{"compound": "CsAgH4SO5", "space_group": "Cm", "method": "DFT (PBE)", "calculated bandgap energy [eV]": 3.05}
{"compound": "LiMnP2O7", "space_group": "P21", "method": "PBE+U", "total magnetic moment per atom [μB per atom]": 0.36}
{"compound": "AlB3N3As", "space_group": "P3m1", "system": "at 4 GPa", "method": "r2SCAN+D3(BJ)", "DOS near EF (about ±0.2 eV) [states/eV per atom]": 0.196}
{"compound": "PbHfO2S", "space_group": "P4/mmm", "system": "at 12 GPa", "method": "optB86b-vdW", "average volume per atom [Å3/atom]": 15.9}
{"compound": "InAl2As3", "space_group": "P3m1", "system": "-1% biaxial strain in the (0001) plane", "method": "AM05", "calculated Eg (direct) [eV]": 0.794}
{"compound": "ordered Zr0.5Ti0.5O2", "space_group": "P-4m2", "system": "at 10 GPa", "method": "GW (G₀W₀@PBE)", "calculated bandgap energy [eV]": 3.89, "experiment": "Zr0.5Ti0.5O2 (alloy, Pbcn) at ambient pressure: band gap = 3.65 eV (diffuse reflectance at room temperature)"}
{"compound": "zirconium(IV) selenide", "space_group": "P-3m1", "method": "DFT-LDA", "remark": "without LO-TO splitting", "highest-frequency Γ mode without LO–TO splitting [cm^-1]": 255}
{"compound": "NbW5", "space_group": "Cmmm", "method": "PET-OMAD-S (machine-learned potential)", "average volume per atom [Å3/atom]": 16.0}